Crystal; Symmetry; Case; Theory; Remark; Result; experiment
alpha-Si3N4; P31c; -1.5% biaxial strain in the (11-20) plane; PBEsol; -; electron effective mass 0.68 m_e; Si3N4 (amorphous): electron mass 0.5 m_e (film, approximate value)
CSi5; P31m; -; PET-OMat-S (machine-learned potential); -; formation energy 0.16 eV/atom; -
Al3In3PAs5; P3m1; -3% isotropic strain within the (0001) plane; PET-OMAD-S (machine-learned potential); -; "energy relative to the unstrained cell 18.76 meV/atom; mean in-plane stress, positive in tension -4.157 GPa"; -
AgRbF3; Pm-3m; input structure in space group I4/mcm; SevenNet-0 (machine-learned potential); -; volume 17.4 Å³/atom; AgRbF3 (I4/mcm): volume 16.94 Å³/atom (diffraction)
2H delafossite AlCuO2; -; -2% isotropic strain within the (0001) plane; CHGNet 0.3.0 (machine-learned potential); -; "energy relative to the unstrained cell 7.244 meV/atom; mean in-plane stress, positive in tension -5.722 GPa"; -
TiCr3Al2C2; P3m1; +1% uniaxial strain along [11-20]; PBEsol; -; "lattice constant a 2.870 Å; lattice constant c 12.79 Å; density 5.101 g/cm³; mean distance to the nearest neighbour 2.134 Å; shortest distance from C to its first shell of neighbours 1.942 Å; longest distance from C to its first shell of neighbours 2.064 Å"; -
rocksalt AgCl; Fm-3m; [110], [001] shear strain component = +1.12%; GFN1-xTB (tight binding); -; "energy relative to the unstrained cell 0.015 meV/atom; shear stress 0.035 GPa"; -
InBAl2As4; Pm; -2.4% [100] uniaxial strain; r²SCANh; -; theoretical band gap 1.28 eV; -
orthorhombic BeSiN2; -; at a pressure of 2.5 GPa; PBE; -; volume 8.4 Å³/atom; BeSiN2 (Pna21) at ambient pressure: volume 8.36 Å³/atom (diffraction)
Al2PAs; R3m; -; PBEsol; -; formation energy -0.50 eV/atom; -
Cu3Zn2; R-3m; -; PBEsol; -; lowest optical phonon at the zone centre (negative if imaginary) 59.13 cm⁻¹; -
CaZrPd4Bi2; R-3m; -; PBEsol; -; volume 19.7 Å³/atom; -
NiFe2Ru; P4/mmm; at a pressure of 5 GPa; MACE-MPA-0 (machine-learned potential); -; volume 12.0 Å³/atom; -
SnSi3O8; Fmm2; -; PBEsol; -; electron effective mass 0.88 m_e; -
spinel Ni2MnO4; -; -; PBE; "not the ground state; doubtful: the cells may be in different spin or electronic states, so their differences needn't come from the stated change"; magnetic moment 1.00 μB/atom; -
Mn3Pt; Pm-3m; -; rVV10; not the ground state; theoretical band gap 0.00 eV; band gap 0 eV (cubic L1_2, metallic, no gap)